## Cd3ZnSe4 (Pm), +2.4% uniaxial strain along [100], other dimensions held
HSE06@PBE results
computed band gap: 1.37 eV

## TiSiC2 (P63mc), +1.5% uniaxial strain along [0001]
PBE results
volume: 11.9 Å³/atom

## MoWTe4, sheet, +1.2% biaxial strain in its plane
MACE-MPA-0 (machine-learned potential) results
energy relative to the unstrained cell: 3.312 meV/atom
mean in-plane stress, positive in tension: 1.159 N/m

## NbBiLi2O6 (R-3), -1% biaxial strain in the (0001) plane
HSE06@PBE results
computed band gap: 2.73 eV

## MnFe2 (P-3m1), +1.5% biaxial strain in the (10-10) plane
PBE results
magnetic moment: 1.73 μB/atom

## triiron silicide (Fe3Si) (Pm-3m)
revTPSS results
volume: 11.0 Å³/atom
experiment: Fe3Si (Fm-3m): volume = 11.24 Å³/atom (diffraction)

## Hf4Si3Ge (P2/m)
TPSS results
remark: doubtful: it includes the strain energy of another functional's geometry
formation energy: -0.51 eV/atom

## Ta2Nb2AsP3 (Pmm2), +2.4% uniaxial strain along [100]
LDA (VWN) results
remark: doubtful: the k-mesh, or the interpolation on it, may be too coarse
density of states within about 0.2 eV of the Fermi level: 0.124 states/eV per atom

## FeRb6O4 (P63mc)
PBE+U results
magnetic moment: 0.00 μB/atom

## GaInN2 (P3m1), -0.75% biaxial strain in the (0001) plane
r²SCAN results
remark: without LO-TO splitting
highest zone-center phonon: 669 cm-1

## Pt3FeB4 (Pm)
PET-OMat-S (machine-learned potential) results
volume: 10.2 Å³/atom

## TaSnPtS6 (P3m1), -3% uniaxial strain along [1-100], other dimensions held
rev-vdW-DF2 results
computed band gap: 0.00 eV

## Sn2Rb2Cl3I3 (Pmmm)
PET-OMat-S (machine-learned potential) results
formation energy: -1.27 eV/atom

## Ni9CoFeMn (Amm2)
PBEsol results
density: 9.087 g/cm³
mean distance to the nearest neighbour: 2.445 Å
lattice constant a: 3.488 Å
lattice constant b: 4.938 Å
lattice constant c: 14.81 Å
mean distance from the Co site to its 12 nearest neighbours: 2.454 Å

## Ti3HfO8 (C222), +1.5% uniaxial strain along [100]
PBEsol results
longest distance from Ti to its first shell of neighbours: 2.042 Å
mean transverse strain: -0.631 %

## Nb4AsP3 (C2), +2.4% biaxial strain in the (001) plane
BLYP results
volume: 18.0 Å³/atom

## Co4GeSi3 (R3), +2% uniaxial strain along [11-20]
GFN1-xTB (tight binding) results
energy relative to the unstrained cell: 2.723 meV/atom
uniaxial stress, positive in tension: 3.692 GPa

## CsKH6SnO6 (R3), +1% biaxial strain in the (0001) plane
PBE results
energy relative to the unstrained cell: 0.027 meV/atom
mean in-plane stress, positive in tension: 0.133 GPa

## WTa7C6Si2 (Cm)
PBE results
shortest distance from Si to its first shell of neighbours: 2.127 Å
longest distance from Si to its first shell of neighbours: 2.605 Å

## rutile tin(IV) oxide
LDA results
lowest optical phonon at the zone centre (negative if imaginary): 101.4 cm⁻¹

## α-GeTe (R3m)
PBE results
remark: without LO-TO splitting
highest zone-center phonon: 135 cm-1
experiment: highest zone-centre phonon = 122 cm⁻¹ (rhombohedral, A1 mode, Raman)

## GeZrO4 (Cmmm), -1% uniaxial strain along [010]
WC results
energy relative to the unstrained cell: 1.718 meV/atom
uniaxial stress, positive in tension: -4.947 GPa

## ZrHf3O8 (P1), -0.75% biaxial strain in the (001) plane
SCAN results
electron effective mass: 1.77 m_e

## anatase TiO2 (I41/amd), +1% biaxial strain in the (110) plane
GFN1-xTB (tight binding) results
energy relative to the unstrained cell: 1.395 meV/atom
mean in-plane stress, positive in tension: 2.169 GPa

## Janus SnSSe (P3m1), +3.6% uniaxial strain along [11-20]
PBE+D3(BJ) results
remark: doubtful
static dielectric constant: 20.0

## Nb4TiZrSi12 (P2)
r²SCAN results
formation energy: -0.53 eV/atom

## Tl6TeO6 (R-3)
mBJ results
computed band gap: 2.22 eV

## phosphorus(III) bromide (PBr3) (P63), +0.5% biaxial strain in the (0001) plane
PET-OMat-S+D3(BJ) (machine-learned potential) results
volume: 33.4 Å³/atom

## AlTi4SiC2 (Pm)
r²SCAN results
density of states within about 0.2 eV of the Fermi level: 0.397 states/eV per atom

## Pb3FeS4 (Cmmm)
PBEsol results
volume: 22.6 Å³/atom

## Al2IrTi (I4/mmm)
SevenNet-0 (machine-learned potential) results
remark: doubtful
shear modulus (Hill average): 16.39 GPa
Young's modulus (Hill average): 47.69 GPa
Poisson's ratio (Hill average): 0.455

## CsCl-type caesium auride, +2.4% uniaxial strain along [001]
HSE06@PBE results
computed smallest direct gap: 1.963 eV